How well do first-principles methods describe LiMgPdSn-type MnFeCoGe?

Net moment. Calculations give 1.002 μB/atom with optB88-vdW, 1.01 μB/atom with DFT (r2SCAN), 1.002 μB/atom with DFT (PBEsol) and 1.002 μB/atom with DFT (PBE). In the lab it is 1.052 μB (saturation moment per atom, 5 K, SQUID magnetometry), 0.95 μB (saturation moment per atom, quaternary Heusler, Y type, quoted from earlier experiment), 1.05 μB (saturation moment per atom, polycrystal, 3 K, vibrating sample magnetometry) and 1.02 μB (saturation moment per atom, polycrystal, 5 K, saturation magnetisation).

Band gap. Calculations give 0.00 eV with DFT (PBEsol), 0.00 eV with hybrid DFT (HSE06), 0.00 eV with DFT (r2SCAN), 0.00 eV with the study of a magnetic slab (r2SCAN), 0.00 eV with optB88-vdW and 0.00 eV with DFT (PBE). Measurements give 0 eV (metallic, no gap).

Lattice constant a. Calculations give 5.645 Å with DFT (PBEsol). Experiment gives 5.75 Å (295 K, powder XRD), 5.76 Å (quaternary Heusler, Y type, quoted from earlier experiment) and 5.763 Å (300 K, powder X-ray diffraction).